Simulation summary

formula & space group & case & method & remark & IP [eV] & measured \\
\hline
GeSc$_2$Se$_2$Te$_2$(100) slab & #44 & 8.5 Å thick film & PW91 & - & 4.69 & - \\
GeSi2N4 & P21/m & (010) surface, 7.4 Å film & rSCAN & - & 6.15 & - \\
carbon dioxide & - & (0001)-cut slab, ~8 Å thick, outermost O replaced by Se & PBE+D3(BJ) & - & 4.68 & - \\
BNbO4 & I41/amd & (110) surface, 6.5 Å film & GGA-PBE & - & 7.80 & - \\
In3GaSe4 & Cm & sheet, 1 layer & LDA & doubtful & 6.13 & - \\
ordered Hg$_{0.5}$Zn$_{0.5}$Se(11-20) slab & #156 & 8.3 Å thick film & revPBE & - & 5.51 & - \\
zinc-blende SiGe & F-43m & (110) surface, 7.9 Å film, hydrogen-capped & HSE06@PBE & - & 4.90 & - \\
wurtzite aluminum antimonide(11-20) slab & #186 & 6.6 Å thick film & GGA-PBE & - & 5.03 & AlSb (phase not stated): ionisation energy = 5.22 eV (photothreshold) \\
ordered Mg$_{0.4}$Cd$_{0.2}$Hg$_{0.4}$S$_{0.4}$Te$_{0.6}$(010) slab & #8 & 6.5 Å thick film & r²SCAN & - & 5.71 & - \\
TaPO$_5$ & - & (100)-cut slab, thickness ≈ 10 Å, indices referred to the ordered cell & HSE06@PBE & - & 8.84 & - \\
GaAlNP(11-20) slab & #156 & 7.0 Å thick film & LDA & - & 5.37 & - \\
6R-lead diiodide & #166 & 2D form, 2-layer & revPBE+D3(BJ) & - & 6.12 & - \\
brookite titania(010) slab & - & 9.3 Å thick film & GGA-PBEsol & - & 7.73 & TiO2 (phase not stated): ionisation energy = 7.3 eV \\
ZrGeTe$_4$(110) slab & #36 & 3.9 Å thick film & PBE0@PBE & - & 5.82 & - \\
1T-Sc$_2$CCl$_2$ & #164 & 2D form, 2-layer & HSEsol & - & 6.43 & - \\
diarsenic trisulfide & #14 & 2D form, 2-layer & PBE+D3(BJ) & - & 5.71 & - \\
ordered GeS$_{0.5}$Se$_{0.5}$ & #11 & 2D form, 2-layer & optB88-vdW & - & 4.87 & GeS0.5Se0.5 (alloy, Pnma): ionisation energy = 5.6 eV (XPS) \\
Hf$_2$PS$_2$Cl & #6 & 2D form, layer number N = 1 & optB86b-vdW & doubtful & 5.49 & - \\
Ga$_2$AlPAs$_2$(11-20) slab & #156 & 10.0 Å thick film & HSE06@PBE & - & 5.60 & - \\
ordered Sn$_{0.5}$Ge$_{0.5}$Te(010) slab & #8 & 6.4 Å thick film & LDA & - & 4.69 & - \\
KMgBi(100) slab & #129 & 12.2 Å thick film & BLYP & - & 2.93 & - \\
lithium zinc phosphide & - & (110)-cut slab, ~8 Å thick, outermost Li replaced by Ag & GGA-PBEsol & - & 4.44 & - \\
KBiS2 & P4/mmm & (110) surface, 17.8 Å film & GGA-PBE & - & 4.32 & - \\
2H-zinc(II) sulfide(11-20) slab & - & 3.8 Å thick film & PW91+U & - & 6.65 & ZnS (phase not stated): ionisation energy = 7.5 eV (photothreshold) \\
ordered Ge$_{0.5}$SiSn$_{0.5}$C(11-20) slab & #156 & 7.1 Å thick film & r²SCAN+D3(BJ)-ATM & - & 4.55 & - \\
gallium(III) phosphide(110) slab & - & 11.5 Å thick film & PBEsol+D3 & - & 5.33 & ionisation energy = 6.01 eV ((110) face) \\
sodium thiophosphate(001) slab & #217 & 13.8 Å thick film & PBE+D3 & - & 5.85 & - \\
rock-salt ScN & Fm-3m & (001) surface, 6.8 Å film & GGA-PBE & - & 3.50 & - \\
Al$_2$CTe(11-20) slab & #160 & 7.3 Å thick film & LDA & - & 4.90 & - \\
ordered In$_{0.5}$Ga$_{0.5}$Se & #186 & 2D form, layer number N = 1 & PBE+D3(BJ) & doubtful & 6.04 & - \\
Sb$_2$Se$_2$Te & #160 & 2D form, 3-layer & HSE & doubtful & 5.76 & - \\
rock-salt cadmium(II) oxide(001) slab & - & 11.8 Å thick film & r²SCAN+D3(BJ) & - & 4.98 & - \\